Simulation summary

r2SCAN gives chalcopyrite CuGaS2 a V/N of 18.6 Å³ per atom. Experimentally, CuGaS2 (I-42d) has a volume of 18.72 Å³/atom (diffraction).

r2SCAN predicts that rhombohedral HfSeS (R3m, no. 160) has a formation energy from the elements of -1.68 eV per atom.

r2SCAN+U predicts that orthorhombic Co2FeBO6 (Pnma, no. 62) has a V/N of 9.1 Å³ per atom.

r2SCAN predicts that orthorhombic magnesium chromium oxide (MgCrO4) (Cmcm, no. 63) has a calculated density of 3.22 g cm⁻³ and a cohesive energy of 5.04 eV per atom.

r2SCAN gives V3Zn5Al4 (I4/mmm) a maximum local moment m_max of 0.93 μ_B, a volume magnetization μ0M of 0.00 T, a magnitude of the spin polarisation of the Fermi-level density of states of 0.0 % and an energy by which FM order is favored over the best competing order of -4 meV per magnetic atom.

optB86b-vdW predicts that Tm2SiI2 (R-3m) has a formation energy from the elements of -1.14 eV per atom.

r2SCAN gives trigonal protactinium platinum germanide (PaPtGe) (P3m1, no. 156) a calculated density of 13.70 g cm⁻³, a cohesive energy of 6.27 eV per atom and a density of states at the Fermi energy of 0.713 per eV per atom.

r2SCAN+U predicts that tetragonal manganese oxide (Mn3O4) (I41/a, no. 88) has a calculated density of 4.85 g cm⁻³ and an energy relative to competing phases of 14 meV per atom. Measurements on Mn3O4 (hausmannite, I41/amd) find a density of 4.856 g/cm³ (natural mineral, specific gravity).

the Bethe-Salpeter equation (on r2SCAN's bands) gives tetragonal platinum bromide (PtBr4) (I41/a, no. 88) (gap: HSE06) a BSE-calculated electron–hole binding energy of the lowest-lying spin-singlet exciton of 0.373 eV, an energy offset ΔE of the lowest optically bright exciton from the lowest singlet state of 5 meV, a total oscillator strength of the first bright excitonic transition of 0.24 per nm³, an oscillator strength of the first bright exciton along its strongest polarization direction of 0.4 per nm³ and a singlet–triplet energy gap ΔEST of 249.3 meV.

HSE06 predicts that orthorhombic K2Li2GeS4 (C222, no. 21) has a formation energy from the elements of -1.18 eV per atom.

PBE gives hexagonal tantalum boride (TaB2) (P63/mmc, no. 194) a calculated density of 11.41 g cm⁻³, a cohesive energy of 7.55 eV per atom and a density of states at the Fermi energy of 0.07 per eV per atom. When TaB2 (P6/mmm) is measured, the density is 12.5 g/cm³ and the cohesive energy is 502.9 kcal/mol (derived from the formation enthalpy).

r2SCAN+U gives hexagonal manganese tungsten chloride (MnWCl5) (P-6, no. 174) a formation energy from the elements of -1.24 eV per atom.